DFT results

Within r²SCAN+rVV10 with HSE06 band edges, a V_{P} center in In4HgP4S in No. 160 (Wyckoff 3a (0, 0, 0.05), at the chemical potential limit that most favors the defect) is found to have a formation energy (charge +3, Fermi level at VBM) of 1.16 eV.
A Ge_{Zr} center in ZrCaGeO5 in No. 2 (Wyckoff 1a (0, 0, 0), at the chemical potential limit that most favors the defect) was studied in r²SCAN with HSE06 band edges (remark: further charges may be stable), where its defect formation enthalpy with the Fermi energy at midgap equals 0.04 eV.
A Co_{i} center in orthorhombic CoYO3 was studied in r²SCAN with HSE06 band edges (remark: further charges may be stable), where its (+3/+2) thermodynamic transition level above the valence band edge equals 0.33 eV, its (+3/+2) thermodynamic transition level below the conduction band edge equals 2.84 eV, its (+2/+1) thermodynamic transition level above the valence band edge equals 2.19 eV and its (+2/+1) thermodynamic transition level below the conduction band edge equals 0.98 eV.
The (11-20) surface of 2H-SiC in P63mc (ending in SiC over SiC) was studied in DFT (r2SCAN), where its displacement of surface silicon atoms away from the middle of the slab equals -0.21 Å and its displacement of surface carbon atoms away from the middle of the slab equals -0.04 Å.
Within r²SCAN+U, the (001) surface of CoSb2O6 in No. 136 (outermost layer half a plane of CoO2, subsurface SbO2) is found to have an atom-projected moment m of the Co atoms closest to the surface of 2.42 μB.
The (001) surface of tetragonal ZrO2 (outermost layer O, subsurface Zr, from the bulk band edges) was studied in hybrid DFT (HSE06), where its electron affinity (EA) equals 3.21 eV. Experiment gives ZrO2 (phase not stated) an electron affinity of 2.07 eV.
The (001) surface of Ba2FeO3F in P4/nmm (ending in F over Ba) was studied in r²SCAN+U, where its specific surface energy equals 0.33 J/m2.
Within DFT (r2SCAN), a neutral La vacancy in LaCuSe2 in P21/c (La-rich) is found to have a ΔE_f without atomic relaxation of 7.47 eV.
A dilute As dopant in HfTe5 in No. 63 was studied in r²SCAN+rVV10 (remark: it replaces Te), where its solution energy referenced to the solute chemical potential at saturation equals 0.26 eV and its volume difference relative to the pure host equals -10.2 Å³ per solute atom.
The (201) surface of Th2O9P2 in No. 64 (outermost layer O (out of ThO), subsurface half a plane of O, OP, Th (out of ThO) and O) was studied in DFT (r2SCAN), where its displacement of surface oxygen atoms away from the middle of the slab equals -0.22 Å.
Within DFT (r2SCAN), the (10-12) surface of AgSrAs in No. 194 (outermost layer AgAs, subsurface 2 Sr, from the bulk band edges) is found to have an electron affinity (EA) of 3.00 eV.
Within r²SCAN+rVV10 with HSE06 band edges, an Al_{Si} center in stannite HgCu2SiTe4 in No. 121 (optimal growth conditions for forming the defect) is found to have a formation energy (charge 0, Fermi level at VBM) of 0.51 eV and a formation energy (charge -1, Fermi level at VBM) of 0.53 eV.
The (10-11) surface of Nb2O3 in No. 148 (outermost layer O, subsurface O and 2 Nb) was studied in DFT (r2SCAN), where its specific surface energy equals 0.93 J/m2.
A V_{Cd} center in PtCdGeO5 in No. 15 was studied in DD-RSH-CAM (remark: further charges may be stable), where its (-1/-2) thermodynamic transition level above the valence band edge equals 1.91 eV and its (-1/-2) thermodynamic transition level below the conduction band edge equals 1.50 eV.
Within r²SCAN+U, GdFeO3-type TiYO3 is found to have a magnetization M of 0.20 μ_B/atom. When it is measured, the saturation moment per atom is 0.168 μB (orthorhombic GdFeO3-type perovskite, single crystal, 5 K, SQUID magnetometry).
As vacancy in SrZn2(AsO4)2 in P21/c (site 4e at 0.45 0.7 0.06) was studied in hybrid DFT (HSE06) (remark: further charges may be stable), where its (-1/-3) thermodynamic transition level above the valence band edge equals 3.73 eV, its (-1/-3) thermodynamic transition level below the conduction band edge equals 1.34 eV, its (-3/-5) thermodynamic transition level above the valence band edge equals 4.99 eV and its (-3/-5) thermodynamic transition level below the conduction band edge equals 0.08 eV.
The (001) surface of Sn5Ti3S12 in No. 6 (outermost layer S, subsurface Sn and S) was studied in r²SCAN+rVV10, where its surface energy averaged over both terminations equals 0.26 J/m2 and its mean tensile surface stress τ (in-plane average) equals 0.2 N/m.
A Mg_{In} center in AlInAs2 in No. 160 was studied in DD-RSH-CAM, where its (0/-1) thermodynamic transition level above the valence band edge equals 0.04 eV and its (0/-1) thermodynamic transition level below the conduction band edge equals 1.49 eV.
Within r²SCAN+rVV10 with HSE06 band edges, a V_{Te} center in Zn3CdTe4 in No. 215 is found to have an E_ZPL (hole capture, initial charge +1) of 1.10 eV, a Franck-Condon shift d_FC for capture of a hole by a center of charge +1 of 0.90 eV, an average phonon energy for hole capture in charge state +1 of 9 meV, a lower limit of the Huang-Rhys parameter for hole capture at q = +1 of 104.0 and a ΔE_b (classical, nonradiative hole capture, q = +1) of 0.01 eV.
A random alloy of Zr0.486Po0.514O2 in Fm-3m was studied in DFT (r2SCAN) (remark: The cell didn't keep the structure that is given, since its atoms moved up to 0.9 Å from their sites, so its values are those of a distorted form), where its formation energy from the elements equals -2.31 eV/atom.
Within r²SCAN with HSE06 band edges, a Hf_{La} center in tetragonal LaOF is found to have a PL FWHM (300 K, hole capture, initial charge 0) of 0.82 eV.
Within DFT (r2SCAN), the Pr–U antisite pair in UPr3O6Cl3 in No. 176 (charge: 0) is found to have a swap energy ΔE_swap for two nearby atoms of 4.07 eV.
Within r²SCAN with HSE06 band edges, a F_{S} center in kesterite ZnAg2GeS4 in No. 82 is found to have an E_ZPL (hole capture, initial charge -1) of 1.12 eV, a Franck-Condon shift d_FC for capture of a hole by a center of charge -1 of 0.33 eV, an average phonon energy for hole capture in charge state -1 of 21 meV, a ΔE_b (classical, nonradiative hole capture, q = -1) of 0.46 eV, a photoluminescence peak energy for radiative recombination of a valence-band hole with the defect in charge state -1 of 0.79 eV and a PL FWHM (300 K, hole capture, initial charge -1) of 0.32 eV.
The (10-10) surface of Y3NiAl3Ge2 in P-62m (ending in Y over Ge) was studied in DFT (r2SCAN), where its vacuum work function equals 3.03 eV.